Computed values

[DFT (PBE)] orthorhombic ZrTiGe2 in Pmma, #51: electronic DOS in a window of about ±0.4 eV centered on the Fermi energy = 0.546 states/eV per atom
[Stillinger-Weber (force field)] tetragonal Zn4TeSeS2 in P-4m2, #115, 1:1 superlattice: B0 = 90 GPa
[PET-OMat-S (machine-learned potential)] SnGeSi4 in I-4m2, 1 + 1 superlattice: vt (polycrystal) = 3.537 km/s, θD from the mean sound velocity = 409.2 K
[PET-OMAD-S (machine-learned potential)] Al3Ga3P2As2Sb2 in Pm, 1 + 1 superlattice: formation enthalpy = -0.27 eV/atom
[revPBE+D3(BJ)] Bi2SeTe2, sheet, two layers, turned 180°, Te over Se (remark: doubtful): ionization energy = 5.52 eV
[SCAN] YAl2Ge2 in P-3m1: electronic DOS in a window of about ±0.4 eV centered on the Fermi energy = 0.278 states/eV per atom
[DFT (PBEsol)] TaSe2, two-dimensional (2D) nanosheet, bilayer, one layer rotated by 180°, Se directly above Se: electronic DOS in a window of about ±0.2 eV centered on the Fermi energy = 0.793 states/eV per atom
[MACE-MPA-0 (machine-learned potential)] Cu2TaNbO6 in R-3, 1 + 1 superlattice: formation enthalpy = -2.05 eV/atom
[LAK] WAl5 in P6322: formation enthalpy = -0.18 eV/atom
[DFT (r2SCAN)] tetragonal In4P2SbAs in P-4m2, #115, 1:1 superlattice (remark: doubtful: the gap is so narrow that the bands may be inverted): harmonic average of the effective mass of holes over crystal directions = 0.058 m_e
[MACE-MPA-0 (machine-learned potential)] trigonal CuGeO2 in P3m1, #156: elastic constant C11 = 112.8 GPa, elastic constant C12 = 124.5 GPa, elastic constant C13 = 79.56 GPa, elastic constant C33 = 107.7 GPa, elastic constant C44 = -5.08 GPa, maximum zone-centre vibrational frequency of the computational cell = 450.5 cm-1
[DFT (PBE)] NbS2, sheet: electronic DOS in a window of about ±0.2 eV centered on the Fermi energy = 0.592 states/eV per atom
[RPBE+D3] Bi2Te3, sheet, two layers, parallel, Te over Bi: calculated min. direct gap = 0.721 eV
[r2SCAN+rVV10] InSe, two-dimensional (2D) nanosheet, double layer, interlayer rotation 180°, Se at the In top site: ionization energy = 5.94 eV
[DFT (PBE)] Ga2ScAlAs4 in Pm, 1 + 1 superlattice (remark: doubtful): harmonic average of the effective mass of holes over crystal directions = 0.123 m_e
[r2SCAN+rVV10] ScGe2SbS5, two-dimensional (2D) nanosheet, bilayer, one layer rotated by 180°, S directly above S: a-axis lattice constant = 3.801 angstrom, mean nearest-neighbor separation = 2.625 angstrom, thickness d from the bottommost to the topmost atom = 28.41 angstrom, center-to-center interlayer distance = 16.01 angstrom
[DFT (PBEsol)] rhombohedral ZnHgHf2O6 in R-3, #148, 2:2 superlattice: calculated density = 9.729 g cm⁻³, mean nearest-neighbor separation = 2.041 angstrom, a-axis lattice constant = 5.431 angstrom, c lattice constant = 28.82 angstrom, mean interatomic distance between mercury and its 3 nearest neighbouring atoms = 2.187 angstrom, mean interatomic distance between zinc and its 3 nearest neighbouring atoms = 1.960 angstrom
[DFT (PBE)] MgGeP2 in I-42d: harmonic average of the effective mass of holes over crystal directions = 0.250 m_e
[DFT (PBEsol)] trigonal TaNbCN in P3m1, #156, 1:1 superlattice: calculated VBM–CBM gap = 0.00 eV
[PET-OMAD-S (machine-learned potential)] ZrIr2 in Fd-3m: mean atomic volume = 16.5 A^3/atom [observed: volume = 16.61 Å³/atom (diffraction)]
[PBE+D3(BJ)] MnBi2Te4, sheet, two layers, parallel, Te over a deeper Te: ionization energy = 4.49 eV
[DFT (PBE)] tetragonal Bi4O4TeS in P4/mmm, #123, 1:1 superlattice: mean atomic volume = 19.6 A^3/atom
[PET-OMAD-S (machine-learned potential)] CuAu-ordered Ga2PAs in P-4m2, #115: mean atomic volume = 21.4 A^3/atom
[rev-vdW-DF2] TiSe2, two-dimensional (2D) nanosheet, bilayer, 0° twist, Se atop Se: electronic DOS in a window of about ±0.2 eV centered on the Fermi energy = 0.318 states/eV per atom, binding energy per unit area between the two layers = 0.248 J m-2
[rev-vdW-DF2] Ge2SbBiSe5, sheet, two layers, parallel, Se over Se: binding energy per unit area between the two layers = 0.191 J m-2
[DFT (PBEsol)] trigonal Cs2Ta2Se3S3 in P3m1, #156, 2:2 superlattice: mean atomic volume = 28.3 A^3/atom
[DFT (PBEsol)] CsCl-type CsI in Pm-3m, #221: a-axis lattice constant = 4.512 angstrom, calculated density = 4.697 g cm⁻³, mean nearest-neighbor separation = 3.907 angstrom, mean interatomic distance between iodine and its 8 nearest neighbouring atoms = 3.907 angstrom [observed: a = 4.566 Å (single crystal), density = 4.51 g/cm³ (298 K, unactivated)]
[PBE+D3(BJ)] HfSe2, two-dimensional (2D) nanosheet, bilayer, one layer rotated by 180°, Se directly above Se: ionization energy = 5.45 eV
[DFT (LDA)] CuAl2S4, two-dimensional (2D) nanosheet, bilayer, one layer rotated by 180°, S directly above S: calculated VBM–CBM gap = 0.00 eV
[DFT (PBEsol)] orthorhombic LiLaCdSbAs in Pmmm, #47, 2:2 superlattice: formation enthalpy = -0.68 eV/atom
[DFT (PBEsol)] orthorhombic CaMgAsBr in Pmm2, #25: mean atomic volume = 31.7 A^3/atom
[rev-vdW-DF2] monoclinic Zr2Ta2Si3Ge in Pm, #6 (remark: doubtful: it includes the strain energy of another functional's geometry): formation enthalpy = -0.37 eV/atom